DFT results

crystal, symmetry, case, method, bulk modulus [GPa], measured
ilmenite-type MgSiO3, -, -, PBEsol, 202, "bulk modulus = 212 GPa (ilmenite, Brillouin scattering)"
cubic Sc3ZrN4, Pm-3m, -, PBE, 216, -
Ni3SnIn2, P-6m2, -, PBEsol, 124, -
hexagonal Os, P6_3/mmc, -, PBEsol, 444, bulk modulus = 418 GPa (hcp)
tetragonal Al2InP2As, I-4m2, -, PET-OMat-S (machine-learned potential), 70, -
hexagonal K3As, P6_3/mmc, -, PET-OMAD-S (machine-learned potential), 13, -
hcp Ag, P6_3/mmc, -, PET-OMAD-S (machine-learned potential), 115, Ag (Fm-3m): bulk modulus = 101 GPa
orthorhombic MoW2VC4, Pmm2, -, SevenNet-0 (machine-learned potential), 351, -
tetragonal PbTiO3, P4mm, at 10 GPa, PBEsol, 195, "PbTiO3 (tetragonal perovskite, P4mm) at ambient pressure: bulk modulus = 82.4 GPa (Birch-Murnaghan fit, K0' assumed 4.0, X-ray diffraction compression)"
Zr2HfC3, I4/mmm, -, PET-OMAD-S (machine-learned potential), 227, -
tetragonal Ru3NbTi2, P4/mmm, -, PBEsol, 242, -
tetragonal Cu2AgNi, I4/mmm, -, EAM (force field), 113, -
ZrMoN2, P-6m2, -, PBEsol, 304, -
tetragonal TaTiC2, P4/mmm, -, PBEsol, 309, -
Be2C, Fm-3m, -0.8% biaxial strain in the (001) plane, PBEsol, 219, -
cubic La4SbP3, Pm-3m, -, PET-OMAD-S (machine-learned potential), 76, -
antifluorite K2Se, -, at 1 GPa, PBEsol, 22, -
rhombohedral AlH3, R-3c, at 4.5 GPa, PBEsol, 59, "AlH3 (R-3c): bulk modulus = 45.3 GPa (powder, synchrotron X-ray diffraction in a diamond anvil cell to about 50 GPa)"
cubic Zn3CaO4, P-43m, -, SevenNet-l3i5 (machine-learned potential), 109, -
cubic PbSc3C, Pm-3m, -, PET-OMAD-S (machine-learned potential), 97, -
rock-salt SnSb, Fm-3m, -, r2SCAN, 57, -
hexagonal Ta3HfB8, P6/mmm, -, PBEsol, 306, -
rhombohedral ZnMgO2, R-3m, +1.6% uniaxial strain along [1-100], PBEsol, 166, -
2H-ZnS, -, -3% biaxial strain in the (11-20) plane, PBEsol, 90, unstrained ZnS (P63mc): bulk modulus = 76 GPa (single crystal)